First-principles data

Compound & Space group & System & Theory & Remark & Result & measured \\
\hline
NaMnAs & P4/nmm & +2.25% shear strain between [110] and [001] & GGA-PBEsol & - & total magnetic moment per atom 0.00 μ_B/atom & - \\
SnAl$_2$SrO$_6$ & I$\bar{4}$2m & - & r²SCAN & - & atomic volume 10.3 Å^3/atom & - \\
Cr$_2$VO$_6$ & P$\bar{4}$2$_1$m & - & PET-OMat-S (machine-learned potential) & - & lowest ω$_{opt}$(Γ) (< 0 if imaginary) -76.64 1/cm & - \\
Ge7Sn & Cm & - & GGA-PBEsol & - & bulk elastic modulus 62 GPa & - \\
Fe$_3$LaSi$_2$ & P6/mmm & in the ferromagnetic phase & GGA-PBE & - & atomic volume 15.0 Å^3/atom & - \\
RuCaO$_2$Se & P4/mmm & at p = 15 GPa & GGA-PBEsol & doubtful & largest local spin magnetic moment μ$_{spin}$ 0.001 μ_B & - \\
ordered In$_{0.375}$Ga$_{0.25}$Al$_{0.375}$N & P3m1 & +2.4% strain along [11$\bar{2}$0], no Poisson relaxation & GGA-PBE & - & mean nearest-neighbor separation 1.985 Å; minimum first-shell coordination distance d$_{min}$ of Al 1.889 Å; distance from aluminum to the furthest atom in its first coordination sphere 2.018 Å & - \\
Hf$_2$LaKO$_6$ & Amm2 & at p = 8 GPa & HSE06@PBE & - & calculated E$_g$ 5.34 eV & - \\
Pt2SSe3 & P2/m & -4.5% uniaxial strain along [010], other dimensions held & optB88-vdW & doubtful: the average over energy may be far from the value at the Fermi level itself, and can even change the other way & DOS within ~0.4 eV of E$_F$ 0.238 states/eV per atom & - \\
yttrium scandium bismuth oxide Y$_{2}$ScBiO$_{6}$ & R3 & - & GGA-PBEsol & - & hole effective mass (harmonic mean over directions) 5.601 m_0 & - \\
ordered Zr$_{0.25}$Ti$_{0.75}$Si & Cmc2$_1$ & under biaxial strain of -1.5% in the (100) plane & PET-OMat-S (machine-learned potential) & - & atomic volume 15.4 Å^3/atom & - \\
ordered In$_{0.25}$Ga$_{0.75}$Se$_{0.75}$S$_{0.25}$ & P3m1 & under biaxial strain of -0.8% in the (0001) plane & HSE06@PBE & - & calculated minimum direct band gap 1.599 eV & - \\
ZrHfSi$_3$ & Cc & - & PET-OMat-S (machine-learned potential) & - & E$_f$ -0.57 eV atom⁻¹ & - \\
bcc cobalt & - & - & LAK & - & atomic volume 11.7 Å^3/atom & Co (Fm-3m): volume = 11.13 Å³/atom (291 K, diffraction) \\
Ni$_3$Co$_4$Fe$_7$ & P4/mmm & uniaxial [001] strain of -2.25% & GGA-PBE & - & DOS within ~0.4 eV of E$_F$ 1.016 states/eV per atom; spin polarisation in the vicinity of the Fermi level -66.66 %; largest local spin magnetic moment μ$_{spin}$ 2.709 μ_B & - \\
Zn$_2$FeAs$_2$O$_8$ & P2$_1$/c & - & PBE+U & - & E$_f$ -1.76 eV atom⁻¹ & - \\
MgSr$_4$Li & I422 & under biaxial strain of +1.5% in the (100) plane & MACE-MPA-0 (machine-learned potential) & - & E(ε) − E(0) 1.378 meV/atom; mean in-plane normal stress in the tension-positive convention 0.335 GPa & - \\
ordered Mg$_{0.5}$Zn$_{0.5}$S$_{0.75}$Te$_{0.25}$ & P3m1 & - & PET-OMat-S (machine-learned potential) & - & G$_H$ 21.51 GPa; Young's modulus (Voigt–Reuss–Hill average) 56.57 GPa; elastic constant C$_{11}$ 78.59 GPa; elastic constant C$_{12}$ 35.52 GPa; elastic constant C$_{13}$ 32.78 GPa; elastic constant C$_{33}$ 101.4 GPa & - \\
ReNb$_3$S$_4$Se$_4$ & P3m1 & under biaxial strain of +1% in the (0001) plane & r²SCAN+D3(BJ) & - & DOS within ~0.4 eV of E$_F$ 0.637 states/eV per atom; E(ε) − E(0) 2.801 meV/atom; mean in-plane normal stress in the tension-positive convention 2.278 GPa & - \\
HSnPS3 & - & sheet & GGA-PBEsol & - & CBM depth below vacuum 3.70 eV & - \\
CoTa2O6 & P42/mnm & spins alternating (001) planes & GGA-PBEsol & - & atomic volume 11.3 Å^3/atom & CoTa2O6 (P42/mnm): volume = 11.43 Å³/atom (diffraction) \\
Ag$_3$LiPt$_2$H$_4$ & C2 & - & r²SCAN & doubtful: it includes the strain energy of another functional's geometry & E$_f$ -0.06 eV atom⁻¹ & - \\
WNbS$_4$ & Cm & under biaxial strain of +2.4% in the (100) plane & GGA-PBEsol & - & calculated E$_g$ 0.00 eV & - \\
PtTi$_3$Si$_4$ & Pm & under biaxial strain of +1% in the (001) plane & GGA-PBEsol & - & atomic volume 14.6 Å^3/atom & - \\